Calculated properties

According to PBE+U, Gd3Ru8B2C4 (space group Fmmm) has an a-axis length of 5.474 Å, a lattice parameter b of 9.738 Å and a c of 16.99 Å. At the PBE+U level, Mn$_{2}$Ag$_{6}$Na$_{8}$O$_{9}$ (space group P$\bar{3}$, No. 147) shows an a-axis length of 6.779 Å and a c of 9.525 Å. At the DFT-PBEsol level, Pt$_{2}$Co$_{3}$Fe$_{5}$ (space group P4/mmm, No. 123) shows a mean atomic volume of 12.0 Å^3/atom. According to DFT (r2SCAN), Ta4NbCr3C4 (space group Pm) (+1.8% shear strain between [001] and [010]) has a near-Fermi-level density of states (DOS, window half-width ≈ 0.4 eV) of 0.534 states/eV per atom, an energy relative to the unstrained structure of 2.064 meV/atom and a shearing stress of 2.979 GPa. At the PET-MAD-S 1.6 (machine-learned potential) level, TaBiBa$_{2}$O$_{6}$ (space group Pmm2, No. 25) (+1% strain applied along the [001] axis) shows an energy relative to the unstrained structure of 0.426 meV/atom and a uniaxial stress (+ tensile, − compressive) of 0.099 GPa. At the SevenNet-l3i5 (machine-learned potential) level, Ni$_{3}$Pt$_{3}$FeMn (space group P$\bar{4}$m2, No. 115) shows a polycrystalline shear modulus in the Voigt-Reuss-Hill approximation of 72.19 GPa, a polycrystalline Young's modulus (Hill) of 196.9 GPa, a C$_{11}$ of 303.5 GPa, a C$_{12}$ of 192.4 GPa, a C$_{13}$ of 216.2 GPa and a C$_{33}$ of 315.1 GPa. In the lab, LaAlO3 (amorphous) shows a band gap of 5.6 eV. At the hybrid DFT (HSE06) level, cubic perovskite lanthanum aluminum oxide shows a computed bandgap of 4.84 eV. According to DFT-PBE, Pt$_{3}$Co$_{3}$Fe$_{2}$ (space group P$\bar{4}$m2, No. 115) has a magnetization M of 1.54 Bohr magnetons per atom. In the lab, Co4N (Pm-3m) shows an ordered moment of 1.48 μB (film, for Co, 300 K, XMCD). At the DFT (r2SCAN) level, γ′-tetracobalt nitride (same cell size and shape as Mn$_{4}$N) shows a near-Fermi-level density of states (DOS, window half-width ≈ 0.2 eV) of 0.972 states/eV per atom, a spin polarisation in the vicinity of the Fermi level of -77.46 % and a largest local spin magnetic moment μ$_{spin}$ of 2.082 μ_B. At the DFT-PBEsol level, V$_{3}$Al$_{3}$N$_{8}$ (space group Pm, No. 6) shows a mean atomic volume of 11.7 Å^3/atom. Experiment gives Ti (P63/mmc) a volume of 17.64 Å³/atom (diffraction). At the DFT-PBEsol level, Ti (space group Fm-3m) shows a mean atomic volume of 16.6 Å^3/atom. At the DFT-PBE level, Pb2SeTe (space group R-3m) shows a mean atomic volume of 32.9 Å^3/atom. At the DFT-PBEsol level, GaScN$_{2}$ (space group R$\bar{3}$m, No. 166) (remark: without LO-TO splitting) shows a maximum zone-center phonon frequency (no LO-TO splitting) of 638 cm-1. In experiments on InSb (F-43m), the volume is 34.12 Å³/atom (diffraction). At the DFT-PBEsol level, wurtzite indium(III) antimonide shows a mean atomic volume of 34.2 Å^3/atom. When Pm (phase not stated) is measured, the band gap is 0 eV (metallic, no gap). At the DFT (LDA) level, fcc Pm (remark: 4f levels left out) shows a computed bandgap of 0.00 eV. When AlAs (F-43m) is measured, the volume is 22.67 Å³/atom (diffraction). At the DFT-PBEsol level, rock-salt AlAs (space group Fm-3m) shows a mean atomic volume of 18.1 Å^3/atom.